With DFT (PBEsol), we obtain for Ge$_3$Sn (Cm, monoclinic) a ΔE$_f$ of 0.06 eV atom⁻¹.
Calculations on a neutral Al-on-Sb antisite (next to 3 Al and 1 Ga) in Ga2Al3As3Sb2 (P1) (30-atom cell) with r²SCAN0 (remark: doubtful: the step to a band edge, which was taken from another method's bands, may not hold here) yield a calculated energy gap between occupied and unoccupied states of 0.000 eV.
With DFT (PBEsol), we obtain for a WMoGeSi$_3$(010) slab (Amm2, orthorhombic) (9.1 Å thick film) a density of states within about 0.2 eV of the Fermi energy of 0.472 states/eV per atom.
Calculations on a BaBiO$_2$Cl(100) slab (Cmcm, orthorhombic) (5.8 Å thick film) with r²SCANh yield an electron affinity of 3.08 eV.
With PBE0, we obtain for the (11-20) surface of InGaAsBi (R3m) (13.2 Å film) an electron affinity of 3.67 eV.
Calculations on Nb2CN (Imm2) with r2SCAN meta-GGA yield a density of states within about 0.4 eV of the Fermi energy of 0.482 states/eV per atom.
With r2SCAN meta-GGA, we obtain for a neutral P-on-As antisite defect in Ga$_2$AlPAs$_2$ (Imm2, orthorhombic) (30-atom host supercell, chemical potentials taken from the elemental phases) (remark: doubtful: it includes the strain energy of another functional's geometry) a formation energy E$_f$ of -0.13 eV.
With r²SCAN+D4, we obtain for a EuMg$_2$Bi$_2$(0001) slab (P$\bar{3}$m1, trigonal) (7.6 Å thick film) (remark: doubtful: it includes the strain energy of another functional's geometry) a specific surface energy of 0.61 J/m2.
With DFT (PBEsol), we obtain for rock-salt ZnO (Fm-3m) a calculated minimum vertical band gap of 1.951 eV. In the lab, ZnO (P63mc) shows a band gap of 3.2 eV (bulk).
With DFT (PBEsol), we obtain for lithium hexafluoroniobate (LiNbF$_6$) (R$\bar{3}$, rhombohedral) a lattice parameter c of 13.56 Å. In experiments on it, a = 5.318, c = 13.586 Å (299 K, synchrotron powder XRD).
Calculations on the (0001) surface of trigonal Te (P3121) (11.9 Å film) with HSE06 hybrid DFT yield an electron affinity of 4.92 eV. Experimentally, Te (P3121) has an electron affinity of 4.44 eV (298 K).
With DFT (PBE), we obtain for InGa$_2$Al$_2$Sb$_5$ (Cm, monoclinic) a cell length a of 7.721 Å, a length of lattice vector b of 4.458 Å and a lattice parameter c of 18.38 Å.
Calculations on a 2D slab of MoSeTe (P6$_3$mc, hexagonal) (thickness 1 layer) with DFT-LDA (remark: doubtful) yield an electron affinity of 3.60 eV.
Calculations on the (11-20) surface of CdHgTe2 (P3m1) (11.7 Å film) with HSE06 hybrid DFT yield a calculated band gap of 1.51 eV.
With PBE+D3(BJ), we obtain for a 2D slab of ZrTiSe$_4$ (P2/m, monoclinic) (thickness 1 layer) (remark: doubtful) a density of states within about 0.2 eV of the Fermi energy of 0.168 states/eV per atom.
Calculations on a MgCdHgTe$_3$(010) slab (Imm2, orthorhombic) (4.6 Å thick film) with r2SCAN meta-GGA yield a specific surface energy of 0.23 J/m2.